DFT results

DFT (PBEsol) gives GeTiO3 (Pm-3m) (remark: doubtful) a harmonic mean of the directional hole effective masses of 1.438 mₑ. DFT (PBE) predicts that AgGdS2 (R3m) (under biaxial strain of -3.6% in the (0001) plane) has a volume of 26 Å³ per atom. Experimentally, unstrained AgGdS2 (P21) has a volume of 22.65 Å³/atom (diffraction). rSCAN gives Al2GaScN4 (P3m1) a harmonic mean of the directional hole effective masses of 0.752 mₑ. optB88-vdW predicts that NiCO3 (R-3c) has a net spin moment of 0.0 μ_B/atom. SCAN predicts that Pd6GeSi2 (P-6) (+1% uniaxial strain along [0001]) (remark: doubtful: the k-mesh, or the interpolation on it, may be too coarse) has a near-Fermi-level density of states (DOS, window half-width ≈ 0.2 eV) of 0.198 states/eV per atom. DFT-LDA gives GaIn4Sb5 (R3m) (under 3 GPa pressure) (remark: doubtful) a near-Fermi-level density of states (DOS, window half-width ≈ 0.2 eV) of 0.021 states/eV per atom. DFT (PBE) predicts that MoWN (R3m) has a near-Fermi-level density of states (DOS, window half-width ≈ 0.2 eV) of 0.565 states/eV per atom, a Fermi-surface average of vF of 3.883 10⁵ m/s, a Drude plasma energy ħω_p averaged over directions of 4.508 eV, a bare in-plane plasma frequency ωp,ab of 4.816 eV, an ωp ∥ c of 3.817 eV and a direction-averaged ρλ of 10.71 10⁻¹⁶ Ω m². DFT-LDA gives GeSiO4 (P321) (remark: doubtful: it includes the strain energy of another functional's geometry) a formation energy of -2.5 eV per atom. DFT (PBE) gives Cr5B2P (I4/mcm) an a-axis length of 5.541 angstrom and a c lattice constant of 10.30 angstrom. HSE06@PBE gives CdLi2SiO4 (C222_1) (+0.5% strain applied along the [001] axis) a calculated band-gap energy of 4.4 eV. PET-OMAD-S (machine-learned potential) predicts that theta-Al2O3 (C2/m) (+1.5% shear strain between [010] and [100]) has an energy relative to the unstrained structure of 0.793 meV/atom and a shear stress of 1.785 GPa. DFT (PBEsol) predicts that AlYN2 (P3m1) (under biaxial strain of -0.8% in the (0001) plane) has an a-axis length of 3.419 angstrom, a c lattice constant of 10.98 angstrom, a ρ of 4.299 g/cm³, a ⟨dNN⟩ of 1.998 angstrom, a shortest Al nearest-neighbour distance of 1.871 angstrom and a maximum first-shell bond length around aluminum of 2.037 angstrom. DFT (PBEsol) gives Li2TaNbO6 (R-3) a harmonic mean of the directional hole effective masses of 1.681 mₑ. PBE+D3(BJ) predicts that SnSeTe (P6_3mc) has a volume of 27 Å³ per atom. PW91 gives VHfN2 (P4/mmm) (in the HfNbN2 lattice) a net spin moment of 0.5 μ_B/atom. DFT (PBE) predicts that D0a Ni3Ta (-3.6% strain applied along the [010] axis) has a maximum first-shell bond length around nickel of 2.712 angstrom and a mean strain normal to the load axis of 0.993 %.